According to optB86b-vdW, IrCu (space group Pm$\bar{3}$m, #221) has a V/N of 13.0 Å^3/atom. According to GLLB-SC, SrO$_2$ (space group C2/c, #15) ([010]–[001] shear strain: +0.75%) (remark: doubtful: the differences between the cells may be largely numerical noise or rounding) has a harmonic average of the effective mass of holes over crystal directions of 2.200 m_0. According to r2SCAN meta-GGA, Li$_4$HF$_3$ (space group Pm$\bar{3}$m, #221) (+1.5% [111] uniaxial strain, lateral dimensions fixed) (remark: doubtful: the differences between the cells may be largely numerical noise or rounding) has a CBM effective mass of 1.32 m_0. According to RPA@r2SCAN, HfSi (space group P63/mmc) has a relative energy vs. the Pnma polymorph of 685.1 meV atom⁻¹. According to MACE-MPA-0 (machine-learned potential), Hf$_2$Rh$_2$GaAl (space group P$\bar{6}$m2, #187) has a V/N of 16.8 Å^3/atom. At the DFT-LDA level, BeO (space group P42/mnm) (-1% uniaxial strain along [100]) shows a harmonic average of the effective mass of holes over crystal directions of 1.191 m_0. At the DFT (PBEsol) level, TiCoCu (space group P4/nmm) shows a formation energy from the elements of -0.21 eV atom⁻¹. At the DFT (PBEsol) level, Pt$_3$Ni$_3$GeSi$_2$ (space group I$\bar{4}$m2, #119) (pressurized to 8 GPa) shows a V/N of 13.7 Å^3/atom. According to GW (G0W0 from HSE06), CuAu-ordered CuInS$_2$ (+1.6% (001) biaxial strain) has a strong-absorption edge at α = 10 × 10⁴ cm⁻¹ of 2.293 eV, a R at 589 nm of 23.61 %, a refractive index at 589 nm of 2.828, an extinction coefficient at 589 nm of 0.394, a refractive index at 193 nm of 2.561 and an extinction coefficient at 193 nm of 1.545. In experiments on unstrained CuInS2 (chalcopyrite, I-42d), the refractive index is 2.6. At the HSE06 hybrid DFT level, Cu$_3$AsSeS$_3$ (space group Aem2, #39) (remark: doubtful) shows a theoretical E$_{gap}$ of 0.42 eV. At the DFT (PBEsol) level, Zn$_2$MoO$_4$ (space group C2/c, #15) shows a formation energy from the elements of -1.52 eV atom⁻¹. According to TM, cubic BaFeO3 (space group Pm-3m) (-1.2% uniaxial strain along [001]) has a V/N of 12.0 Å^3/atom. Experiment gives unstrained BaFeO3 (R3m) a volume of 13.08 Å³/atom (293 K, diffraction). At the AM05 level, PtSn (space group Pm-3m) shows a polycrystalline P-wave velocity of 3.370 km/s, a transverse acoustic velocity v$_T$ in polycrystalline form of 0.949 km/s and a θ$_D$^el of 121.6 K. According to rVV10, Nb$_5$O$_2$ (space group I4/mmm, #139) (remark: without LO-TO splitting) has a highest Γ-point phonon frequency of 406 cm^-1. According to r2SCAN meta-GGA, MoRuIrO$_6$ (space group P$\bar{3}$m1, #164) (pressurized to 4 GPa) has a change in cell volume of -1.272 %. According to HSE06 hybrid DFT, TiTa2Mo (space group Immm) has a DOS within ~0.2 eV of E$_F$ of 0.793 states/eV per atom and an average band velocity magnitude at E$_F$ of 4.898 10⁵ m/s. At the r2SCAN+rVV10 level, FeC$_4$O$_4$ (space group Ibam, #72) (+2% axial strain in the [100] direction) shows a V/N of 13.8 Å^3/atom. According to DFT (PBEsol), Sr$_4$Ca$_2$SnGeSe$_8$ (space group C2/m, #12) ([001]–[010] shear strain: +1.2%) has an E(ε) − E(0) of 0.637 meV atom⁻¹ and a shear stress τ of 0.621 GPa. According to DFT (PBEsol), L12 SnNi$_3$ (space group Pm$\bar{3}$m, #221) has an a-axis length of 3.678 Å, a density ρ of 9.842 g/cm3 and an avg. NN distance r$_{NN}$ of 2.600 Å. In the lab, SnNi3 (Pm-3m) shows a = 3.735 Å (diffraction). At the PET-OMat-S (machine-learned potential) level, CsCuBr$_3$ (space group I4/mmm, #139) shows a bulk modulus of 11 GPa. According to HSE06 hybrid DFT, LaTaN$_2$O (space group Fmmm, #69) (+1.5% (001) biaxial strain) has a theoretical E$_{gap}$ of 1.50 eV. Measurements on unstrained LaTaN2O (phase not stated) find an optical gap of 2.0 eV (powder, diffuse reflectance onset). At the GW (G0W0 from PBEsol) level, S (space group P2$_1$/c, #14) (-1% (010) biaxial strain) shows a theoretical E$_{gap}$ of 3.45 eV. When unstrained S (native sulfur, Fddd) is measured, the band gap is 2.6 eV (approximate). According to rev-vdW-DF2, Fe3Mn (space group P2/m) has a DOS within ~0.2 eV of E$_F$ of 1.103 states/eV per atom, an average band velocity magnitude at E$_F$ of 2.646 10⁵ m/s, a spin polarisation of the electronic states near the Fermi level of 42.74 % and a maximum local spin moment of 2.102 μ_B. At the HSE06 hybrid DFT level, Gd2Ni8PbGe (space group Immm) shows a theoretical E$_{gap}$ of 0.00 eV.